{"compound": "tetragonal BaPbHf₂O₆", "space_group": "P4/mmm", "method": "MACE-MPA-0 (machine-learned potential)", "shear modulus (Hill average) [GPa]": 90.05, "Young's modulus (Hill average) [GPa]": 229.3, "elastic constant C11 [GPa]": 308.9, "elastic constant C12 [GPa]": 101.7, "elastic constant C13 [GPa]": 96.03, "elastic constant C33 [GPa]": 309.0}
{"compound": "monoclinic PtPdSi₂", "space_group": "Cc", "method": "PET-OMat-S (machine-learned potential)", "shear modulus (Hill average) [GPa]": 62.08, "Young's modulus (Hill average) [GPa]": 164.8, "highest zone-centre vibration of the computed cell [cm⁻¹]": 392.4, "energy relative to the P21/m order [meV/atom]": 1.970}
{"compound": "monoclinic CuIn₂Al₃O₈", "space_group": "Cm", "method": "MACE-MPA-0 (machine-learned potential)", "shear modulus (Hill average) [GPa]": 59.71, "Young's modulus (Hill average) [GPa]": 159.1}
{"compound": "tetragonal In₂AlAs₃", "space_group": "I4̄m2", "method": "PBE+D3(BJ)", "shear modulus (Hill average) [GPa]": 29.74, "Young's modulus (Hill average) [GPa]": 76.39, "elastic constant C11 [GPa]": 105.8, "elastic constant C12 [GPa]": 26.27, "elastic constant C13 [GPa]": 45.82}
{"compound": "α-quartz SiO₂", "method": "MACE-MPA-0 (machine-learned potential)", "shear modulus (Hill average) [GPa]": 42.36, "Young's modulus (Hill average) [GPa]": 90.54, "elastic constant C11 [GPa]": 86.00, "elastic constant C12 [GPa]": 1.30, "elastic constant C13 [GPa]": 12.14, "elastic constant C33 [GPa]": 93.13, "experiment": "shear modulus = 45 GPa (quartz), Young's modulus = 76 GPa (quartz, single crystal, whisker, tensile along whisker axis), C11 = 86.8 GPa (296 K, ultrasonic pulse-echo), C12 = 6.99 GPa (alpha quartz, single crystal), C13 = 11.91 GPa (alpha quartz, single crystal), C33 = 105.3 GPa (α-quartz, single crystal)"}
{"compound": "tetragonal Ba₈Sb₄OH₂", "space_group": "I4/mmm", "method": "GGA-PBEsol", "shear modulus (Hill average) [GPa]": 21.56, "Young's modulus (Hill average) [GPa]": 53.95, "elastic constant C11 [GPa]": 70.55, "elastic constant C12 [GPa]": 19.98, "elastic constant C13 [GPa]": 18.00}
{"compound": "PbTe", "space_group": "Fm-3m", "system": "at 4 GPa", "method": "r²SCAN", "shear modulus (Hill average) [GPa]": 31.29, "Young's modulus (Hill average) [GPa]": 79.82, "elastic constant C11 [GPa]": 161.7, "elastic constant C12 [GPa]": 8.10, "elastic constant C44 [GPa]": 15.39, "experiment": "PbTe (Fm-3m) at ambient pressure: C12 = 7.64 GPa (single crystal, 303.2 K); PbTe (NaCl structure, Fm-3m) at ambient pressure: C44 = 13.4 GPa (single crystal, 298 K, ultrasonic); PbTe (altaite, Fm-3m) at ambient pressure: C11 = 107.95 GPa (298 K); PbTe (cubic, Fm-3m) at ambient pressure: shear modulus = 22 GPa (293 K, polycrystal average from single-crystal data), Young's modulus = 56 GPa (polycrystal, 293 K)"}
{"compound": "zinc-blende MgS", "method": "r²SCAN", "shear modulus (Hill average) [GPa]": 21.12, "Young's modulus (Hill average) [GPa]": 56.73, "elastic constant C11 [GPa]": 75.25, "elastic constant C12 [GPa]": 52.55, "elastic constant C44 [GPa]": 31.99}
{"compound": "rock-salt HfC", "method": "PET-OMAD-S (machine-learned potential)", "shear modulus (Hill average) [GPa]": 160.0, "Young's modulus (Hill average) [GPa]": 388.8, "elastic constant C11 [GPa]": 513.5, "elastic constant C12 [GPa]": 84.02, "elastic constant C44 [GPa]": 131.2, "Poisson's ratio (Hill average)": 0.215, "experiment": "shear modulus = 195 GPa (B1 NaCl, 298 K), Young's modulus = 424.4 GPa (298 K, density 11.94 g/cm3), C11 = 500 GPa (B1 NaCl, 298 K), C12 = 114 GPa (B1 NaCl, 298 K), C44 = 180 GPa, Poisson's ratio = 0.18 (cubic)"}
{"compound": "tetragonal ordered InP₀.₅As₀.₅", "space_group": "P4̄m2", "method": "PBE+D4", "shear modulus (Hill average) [GPa]": 27.96, "Young's modulus (Hill average) [GPa]": 72.53, "elastic constant C11 [GPa]": 103.6, "elastic constant C12 [GPa]": 28.00, "elastic constant C13 [GPa]": 47.45, "elastic constant C33 [GPa]": 83.04}
{"compound": "InGa3N3As", "space_group": "P3m1", "method": "PET-OMat-S (machine-learned potential)", "shear modulus (Hill average) [GPa]": 52.57, "Young's modulus (Hill average) [GPa]": 135.6, "elastic constant C11 [GPa]": 169.4, "elastic constant C12 [GPa]": 72.60, "elastic constant C13 [GPa]": 66.75, "elastic constant C33 [GPa]": 218.0}
{"compound": "orthorhombic In₃P₂Sb", "space_group": "C222₁", "method": "PET-OMAD-S (machine-learned potential)", "shear modulus (Hill average) [GPa]": 25.56, "Young's modulus (Hill average) [GPa]": 66.32, "highest zone-centre vibration of the computed cell [cm⁻¹]": 313.1, "energy relative to the I-4m2 order [meV/atom]": -6.758}
{"compound": "hexagonal W₃HfS₄Se₄", "space_group": "P6̄m2", "method": "GFN1-xTB (tight binding)", "shear modulus (Hill average) [GPa]": 28.98, "Young's modulus (Hill average) [GPa]": 73.98, "elastic constant C11 [GPa]": 156.4, "elastic constant C12 [GPa]": 42.53, "elastic constant C13 [GPa]": 14.02}
{"compound": "monoclinic TaWMo₂N₂", "space_group": "P2₁/m", "method": "SevenNet-0 (machine-learned potential)", "shear modulus (Hill average) [GPa]": 72.61, "Young's modulus (Hill average) [GPa]": 199.5}
{"compound": "gray Se", "method": "rev-vdW-DF2", "shear modulus (Hill average) [GPa]": 15.80, "Young's modulus (Hill average) [GPa]": 38.93, "elastic constant C11 [GPa]": 30.26, "elastic constant C12 [GPa]": 8.80, "elastic constant C13 [GPa]": 23.83, "experiment": "shear modulus = 6.6 GPa (trigonal gray, polycrystal), Young's modulus = 24 GPa, C11 = 18.6 GPa (trigonal, single crystal, 298 K), C12 = 6.6 GPa (single crystal), C13 = 26.2 GPa (hexagonal, single crystal, 300 K)"}
{"compound": "trigonal Ga₃As₂P", "space_group": "P3m1", "method": "GGA-PBEsol", "shear modulus (Hill average) [GPa]": 46.32, "Young's modulus (Hill average) [GPa]": 114.9, "elastic constant C11 [GPa]": 143.0, "elastic constant C12 [GPa]": 42.66, "elastic constant C13 [GPa]": 34.82}
{"compound": "tetragonal ordered PtNiGe₀.₅Si₁.₅", "space_group": "P4mm", "method": "PET-OMat-S (machine-learned potential)", "shear modulus (Hill average) [GPa]": 48.83, "Young's modulus (Hill average) [GPa]": 132.5, "elastic constant C11 [GPa]": 165.1, "elastic constant C12 [GPa]": 139.2, "elastic constant C13 [GPa]": 127.9, "elastic constant C33 [GPa]": 313.7}
{"compound": "TiNbC2", "space_group": "P4/mmm", "method": "PET-OMAD-S (machine-learned potential)", "shear modulus (Hill average) [GPa]": 159.4, "Young's modulus (Hill average) [GPa]": 396.1, "elastic constant C11 [GPa]": 464.5, "elastic constant C12 [GPa]": 194.2, "elastic constant C13 [GPa]": 106.2, "elastic constant C33 [GPa]": 564.3}
{"compound": "Rb3Sr", "space_group": "Pm-3m", "method": "MACE-MPA-0 (machine-learned potential)", "shear modulus (Hill average) [GPa]": 1.50, "Young's modulus (Hill average) [GPa]": 3.89, "elastic constant C11 [GPa]": 4.49, "elastic constant C12 [GPa]": 2.63, "elastic constant C44 [GPa]": 2.06, "Poisson's ratio (Hill average)": 0.300}
{"compound": "cubic CdTe", "method": "GGA-PBEsol", "shear modulus (Hill average) [GPa]": 14.09, "Young's modulus (Hill average) [GPa]": 37.98, "energy relative to the wurtzite structure [meV/atom]": -1.92, "Poisson's ratio (Hill average)": 0.348, "longitudinal speed of sound in a polycrystal [km/s]": 3.222, "transverse speed of sound in a polycrystal [km/s]": 1.555, "experiment": "shear modulus = 14.2 GPa, Young's modulus = 37 GPa (zincblende), Poisson's ratio = 0.4, longitudinal speed of sound = 3.35 km/s (zincblende), transverse speed of sound = 1.7 km/s (zincblende, 300 K)"}
{"compound": "monoclinic Co₄PtSi₁₀", "space_group": "C2/m", "method": "MACE-MPA-0 (machine-learned potential)", "shear modulus (Hill average) [GPa]": 50.86, "Young's modulus (Hill average) [GPa]": 138.8}
{"compound": "tetragonal Hf₃CrC₂N₂", "space_group": "P4mm", "method": "MACE-MPA-0 (machine-learned potential)", "shear modulus (Hill average) [GPa]": 142.6, "Young's modulus (Hill average) [GPa]": 357.4, "elastic constant C11 [GPa]": 451.6, "elastic constant C12 [GPa]": 143.5, "elastic constant C13 [GPa]": 123.9, "elastic constant C33 [GPa]": 488.6}
{"compound": "ZrSi2C3", "space_group": "P3m1", "method": "SevenNet-0 (machine-learned potential)", "shear modulus (Hill average) [GPa]": 56.35, "Young's modulus (Hill average) [GPa]": 154.1, "elastic constant C11 [GPa]": 314.0, "elastic constant C12 [GPa]": 134.1, "elastic constant C13 [GPa]": 116.4, "elastic constant C33 [GPa]": 376.8}
{"compound": "monoclinic TiSnPt₂S₈", "space_group": "C2/m", "method": "MACE-MPA-0 (machine-learned potential)", "shear modulus (Hill average) [GPa]": 20.33, "Young's modulus (Hill average) [GPa]": 52.58}
{"compound": "vysotskite (PdS)", "space_group": "P42/m", "method": "r²SCAN", "shear modulus (Hill average) [GPa]": 35.68, "Young's modulus (Hill average) [GPa]": 97.79, "elastic constant C11 [GPa]": 179.6, "elastic constant C12 [GPa]": 98.04, "elastic constant C13 [GPa]": 93.30}
{"compound": "tetragonal Cs₂Ag₂TiTe₄", "space_group": "P4₂/mcm", "method": "PET-MAD-S 1.6 (machine-learned potential)", "shear modulus (Hill average) [GPa]": 10.36, "Young's modulus (Hill average) [GPa]": 26.59, "elastic constant C11 [GPa]": 37.87, "elastic constant C12 [GPa]": 12.97, "elastic constant C13 [GPa]": 14.19, "elastic constant C33 [GPa]": 27.48}
{"compound": "tetragonal BNO₄", "space_group": "I4̄", "method": "SevenNet-l3i5+D3(BJ) (machine-learned potential)", "shear modulus (Hill average) [GPa]": 104.5, "Young's modulus (Hill average) [GPa]": 239.3, "elastic constant C11 [GPa]": 236.7, "elastic constant C12 [GPa]": -27.16, "elastic constant C13 [GPa]": 98.29, "elastic constant C33 [GPa]": 273.8}
{"compound": "cubic Li₂TlPb", "space_group": "Fm3̄m", "system": "at the lattice parameters of Li₂CdPb", "method": "GGA-PBEsol", "shear modulus (Hill average) [GPa]": 23.62, "Young's modulus (Hill average) [GPa]": 62.05, "elastic constant C11 [GPa]": 73.90, "elastic constant C12 [GPa]": 46.23, "elastic constant C44 [GPa]": 33.79, "Poisson's ratio (Hill average)": 0.314}
{"compound": "trigonal B₃NPAs", "space_group": "P3m1", "method": "PET-OMAD-S (machine-learned potential)", "shear modulus (Hill average) [GPa]": 113.0, "Young's modulus (Hill average) [GPa]": 279.6, "elastic constant C11 [GPa]": 290.4, "elastic constant C12 [GPa]": 129.5, "elastic constant C13 [GPa]": 75.25, "elastic constant C33 [GPa]": 466.7}
{"compound": "tetragonal ordered Ga₀.₂₅In₀.₂₅Al₀.₅N", "space_group": "P4/mmm", "method": "PET-OMat-S+D3(BJ) (machine-learned potential)", "shear modulus (Hill average) [GPa]": 139.0, "Young's modulus (Hill average) [GPa]": 338.0, "elastic constant C11 [GPa]": 427.9, "elastic constant C12 [GPa]": 44.80, "elastic constant C13 [GPa]": 131.2, "elastic constant C33 [GPa]": 314.0}
{"compound": "rock-salt LaSb", "space_group": "Fm-3m", "method": "GGA-PBE", "shear modulus (Hill average) [GPa]": 29.27, "Young's modulus (Hill average) [GPa]": 73.97, "elastic constant C11 [GPa]": 126.8, "elastic constant C12 [GPa]": 14.93, "elastic constant C44 [GPa]": 18.39, "Poisson's ratio (Hill average)": 0.264}
{"compound": "NaCl-type SnS", "method": "SevenNet-l3i5 (machine-learned potential)", "shear modulus (Hill average) [GPa]": 21.99, "Young's modulus (Hill average) [GPa]": 58.58, "elastic constant C11 [GPa]": 123.3, "elastic constant C12 [GPa]": 25.55, "elastic constant C44 [GPa]": 12.02, "Poisson's ratio (Hill average)": 0.332, "experiment": "SnS (Pnma): shear modulus = 23.1 GPa (at room temperature, from the speeds of sound, on a sintered polycrystal), Young's modulus = 39.6 GPa (ultrasonic pulse echo), Poisson's ratio = 0.251 (polycrystal, 97% dense, ultrasonic longitudinal and transverse speeds)"}